LuBiO3 in R3c, No. 161
functional: r²SCANh
computed band gap: 4.25 eV

PbCu2SiS4 in Ama2
functional: r2SCAN
magnetic moment: 0.00 μB per atom

Li3VS4 in I-42m, No. 121
functional: r²SCAN+rVV10
shear modulus: 12 GPa
Young's modulus: 31 GPa

zircon-type HoCrO4
functional: PBE
volume: 13.3 Å³ per atom
observed: volume = 13.21 Å³/atom (diffraction)

SrGe6 in Cmcm, No. 63
functional: r2SCAN
magnetic moment: 0.00 μB per atom

Rb2Be3TeSe3 in Cc
functional: HSEsol
computed band gap: 3.46 eV

double perovskite Pb2MgTeO6 in R-3, No. 148
functional: r2SCAN
formation energy: -1.64 eV per atom

Na2TiIrO6 in P21/c, No. 14
functional: r2SCAN
magnetic moment: 0.00 μB per atom